Computed values

1. alpha-Ta2C: HSE06 hybrid DFT average volume per atom 13.7 Å^3/atom [experiment: volume = 13.77 Å³/atom (293 K, diffraction)]
2. Ba2Ca2SeSTe2 (No. 2), SL with (m, n) = (2, 2): PET-OMAD-S (machine-learned potential) average volume per atom 32.1 Å^3/atom
3. barium strontium oxide BaSrO4 (No. 2), SL with (m, n) = (2, 2): DFT (PBEsol) formation energy -1.97 eV atom⁻¹
4. HgSbAs (No. 160): HSE06 hybrid DFT theoretical band gap 0.00 eV
5. InAl2NAsP (No. 7), SL with (m, n) = (2, 2): EV93 (remark: doubtful: so small a gap may close between the k-points) optical transition energy (median) 4.849 eV
6. intermetallic Pd3Pt3Cu4 (No. 13), SL with (m, n) = (2, 2): HISS theoretical band gap 0.00 eV
7. MoCo2Al3 (P4/mmm): DFT-LDA theoretical band gap 0.00 eV
8. LaScAg2Cd2P4 (P3m1), 2 + 2 superlattice: WC (remark: doubtful: it includes the strain energy of another functional's geometry) formation energy -0.61 eV atom⁻¹
9. titanium nickel germanide TiNiGe (No. 62): r2SCAN+rVV10 formation energy -0.73 eV atom⁻¹
10. SrMg2CuIn (I4mm): vdW-DF-cx D(E) averaged from about 0.4 eV below to about 0.4 eV above EF 0.597 states/eV per atom
11. Ca2Mg4Se3S3 (No. 13), SL with (m, n) = (2, 2): HSE06 hybrid DFT average volume per atom 20.7 Å^3/atom
12. intermetallic MnFeAl4 (No. 123): r2SCAN meta-GGA (remark: doubtful) average volume per atom 13.2 Å^3/atom
13. silver aluminum gallium sulfide Ag2AlGaS4 (No. 156), SL with (m, n) = (2, 2): r2SCAN meta-GGA formation energy -0.68 eV atom⁻¹
14. hafnium zirconium titanium nitride Hf4ZrTiN2 (No. 65), SL with (m, n) = (1, 1): HISS theoretical band gap 0.00 eV
15. iridium platinum silicide IrPtSi2 (No. 26), SL with (m, n) = (1, 1): r2SCAN meta-GGA D(E) averaged from about 0.4 eV below to about 0.4 eV above EF 0.147 states/eV per atom
16. calcium zinc phosphide CaZnP (No. 12): DFT (PBEsol) hole eff. mass (directional harmonic avg.) 1.102 mₑ, polycrystalline shear modulus in the Voigt-Reuss-Hill approximation 31.65 GPa, Hill-averaged Young's modulus 81.39 GPa, optical transition energy (median) 3.242 eV, VRH Poisson's ratio 0.286, longitudinal sound speed in the polycrystalline material 5.358 km s⁻¹